Calculated properties

tetragonal BaZrN$_2$ in I$\bar{4}$2d
functional: M05-2X
computed E$_g$ (direct): 5.665 eV
experiment: BaZrN2 (P4/nmm): smallest direct gap = 1.99 eV (298 K, diffuse reflectance)

rhombohedral Ba$_6$MgZnO$_8$ in R32
functional: DFT (PBEsol)
electron effective mass: 0.55 m_e